{"compound": "AuPd3In4", "space_group": "P3m1", "method": "PET-OMat-S (machine-learned potential)", "mean atomic volume [A^3/atom]": 20}
{"compound": "NiSe2", "space_group": "Pa-3", "system": "(111)-plane biaxial strain: -1.5%", "method": "PET-OMat-S (machine-learned potential)", "mean atomic volume [A^3/atom]": 17, "experimental value": "unstrained NiSe2 (Pa-3): volume 17.67 Å³/atom (diffraction)"}
{"compound": "B2NP", "space_group": "Cm", "method": "GFN1-xTB (tight binding)", "mean atomic volume [A^3/atom]": 10}
{"compound": "Pb2SeTe", "space_group": "P3m1", "method": "PBE+rVV10L", "mean atomic volume [A^3/atom]": 40}
{"compound": "AlPt3Na", "space_group": "P6/mmm", "system": "uniaxially strained by -2% along [0001]", "method": "PET-OMAD-S (machine-learned potential)", "mean atomic volume [A^3/atom]": 17}
{"compound": "Si4CSn3", "space_group": "Pm", "system": "at 0.5 GPa", "method": "r²SCAN", "mean atomic volume [A^3/atom]": 22}
{"compound": "TaVN2", "space_group": "Imm2", "method": "MACE-MPA-0 (machine-learned potential)", "mean atomic volume [A^3/atom]": 10}
{"compound": "Ca2SiO4", "space_group": "P21/c", "system": "uniaxially strained by -3% along [100]", "method": "rigid-ion Morse (force field)", "mean atomic volume [A^3/atom]": 14, "experimental value": "unstrained Ca2SiO4 (P21/c): volume 12.33 Å³/atom (diffraction)"}
{"compound": "ZnCdCl4", "space_group": "C2/m", "method": "BLYP+D3", "mean atomic volume [A^3/atom]": 23}
{"compound": "TiGe", "space_group": "I-4m2", "method": "PBEsol", "mean atomic volume [A^3/atom]": 17}
{"compound": "CuRh", "space_group": "P-6m2", "method": "MACE-MPA-0 (machine-learned potential)", "mean atomic volume [A^3/atom]": 13}
{"compound": "TiSiN2O", "space_group": "Cc", "system": "under 4 GPa", "method": "MACE-MPA-0 (machine-learned potential)", "mean atomic volume [A^3/atom]": 14}
{"compound": "AlF3", "space_group": "Pm-3m", "system": "uniaxially strained by -1.5% along [001]", "method": "SCAN", "mean atomic volume [A^3/atom]": 11, "experimental value": "unstrained AlF3 (R-3c): volume 10.90 Å³/atom (diffraction)"}
{"compound": "Ge3HfO8", "space_group": "P2/m", "method": "CHGNet 0.3.0+D3(BJ) (machine-learned potential)", "mean atomic volume [A^3/atom]": 10}
{"compound": "Ni3Si5Sb", "space_group": "P3m1", "method": "PBEsol", "mean atomic volume [A^3/atom]": 15}
{"compound": "In2TeN", "space_group": "Imma", "method": "MACE-MPA-0 (machine-learned potential)", "mean atomic volume [A^3/atom]": 28}